Computed values

Formula & Space group & Case & Method & Remark & Result & measured \\
\hline
open-framework elemental silicon (Si24) & - & ε$_{biax}$ = +0.5% in the (010) plane & SevenNet-0 (machine-learned potential) & - & lowest optical-branch frequency at the BZ center (negative for an imaginary mode) 53.74 1/cm & - \\
Ba$_2$TiS$_2$Se$_2$ & I4/mmm & constrained to the Ba$_2$HfS$_2$Se$_2$ lattice & r2SCAN & - & theoretical VBM–CBM gap 0.24 eV & - \\
Rb$_2$BiSbO$_4$ & C2 & under uniaxial strain of +3% in the [100] direction, other dimensions fixed & vdW-DF-cx & doubtful: it relaxed to a cell whose proportions differ from the given one's by over 8% & strain energy E$_s$ 3.265 meV atom⁻¹; uniaxial normal stress (compression negative) 1.629 GPa & - \\
NaMoGa$_2$F$_6$ & Fm$\bar{3}$m & - & r²SCAN+rVV10 & - & total magnetic moment per atom 0.30 Bohr magnetons per atom & - \\
Sn2S3Te & P3m1 & - & rVV10 & - & a-axis length 3.823 Å; unit-cell edge length c 12.32 Å; ρ 4.910 g/cm³; mean nearest-neighbour distance 2.709 Å & - \\
Sc$_2$N & P6$_3$mc & - & PET-MAD-S 1.6 (machine-learned potential) & - & elastic stiffness constant C$_{44}$ 29.51 GPa; Poisson's ratio from the Hill-averaged bulk and shear moduli 0.234; longitudinal sound speed in the polycrystalline material 6.850 km s⁻¹; polycrystalline shear wave velocity 4.034 km s⁻¹; θ$_D$ from elastic constants 529.5 K & - \\
Li$_5$Ni & P$\bar{6}$2m & - & TPSS & - & mean density of states in a window of roughly ±0.2 eV centred on E$_F$ 0.386 states/eV per atom & - \\
AlNiCu2 & Pmm2 & on the lattice of IrNiCu2 & PBEsol & - & mean density of states in a window of roughly ±0.2 eV centred on E$_F$ 0.429 states/eV per atom; mean Fermi speed 5.625 10⁵ m/s; free-carrier plasma energy averaged over all directions 6.299 eV; ρ$_{0λ}$ averaged over transport directions 8.567 10⁻¹⁶ Ω m² & - \\
Ba$_2$Rh & Fm$\bar{3}$m & - & r2SCAN & without LO-TO splitting & highest Γ-point phonon frequency 84 1/cm & - \\
Pd$_7$In & I4/mmm & - & PET-OMAD-S (machine-learned potential) & - & lowest optical-branch frequency at the BZ center (negative for an imaginary mode) 100.1 1/cm & - \\
rhombohedral lanthanum iron oxide & - & at 5 GPa & r2SCAN & - & V/N 11.8 Å³/atom & LaFeO3 (Pnma) at ambient pressure: volume 12.14 Å³/atom (275 K, diffraction) \\
Mn$_3$FeAl$_4$ & P4/mmm & ε$_{biax}$ = +3% in the (110) plane & PBEsol+DMFT & - & largest persistent d-electron local moment in the paramagnet 2.287 Bohr magnetons; instantaneous d-shell moment (maximum over sites) 2.777 Bohr magnetons & - \\